Pt$_{2}$Nb [Immm], -1.6% biaxial strain in the (001) plane; r2SCAN; volume 16 Å³/atom; vs lab value: unstrained Pt2Nb (Immm): volume 15.60 Å³/atom (diffraction)